- ZrSc2Pt3Hg3 (Amm2): r2SCAN meta-GGA calculated band gap 0.0 eV
- chalcopyrite zinc silicon diphosphide (I-42d), biaxially strained by -2.4% in the (110) plane: revPBE0 calculated band gap 2.4 eV; vs measured: unstrained ZnSiP2 (chalcopyrite, I-42d): band gap 2.1 eV
- carbon ditelluride (Pbcn), 1 GPa: HSE06+D3(BJ) calculated band gap 0.4 eV
- Sr2CuF6 (Cmce), -1% uniaxial strain along [100]: r2SCAN meta-GGA calculated band gap 2.5 eV
- C9Fe3O9Te2 (P-1), at 1.5 GPa: rMS-RPBEl calculated band gap 1.9 eV
- FePt3Cd2 (P4/mmm), at the lattice parameters of FePt3Zn2: HSE12s calculated band gap 0.0 eV
- V7Ni (I4/mmm): GGA-PBEsol calculated band gap 0.0 eV
- MgAu2GeSe4 (I-42m): HSE06 hybrid DFT calculated band gap 0.2 eV
- cubic perovskite SrNbO3 (Pm-3m), 5 GPa: MS0 calculated band gap 0.0 eV
- Ag3CuS2 (I4_1/a), biaxially strained by -1.6% in the (001) plane: r2SCAN meta-GGA calculated band gap 1.2 eV; vs measured: unstrained Ag3CuS2 (room-temperature tetragonal, I41/amd): band gap 1.05 eV (powder, 300 K, diffuse reflectance)
- Cs3TaO4 (I-42m): MN15-L calculated band gap 2.4 eV
- V2OH2F2 (C2/c): PBEsol+DMFT calculated band gap 0.0 eV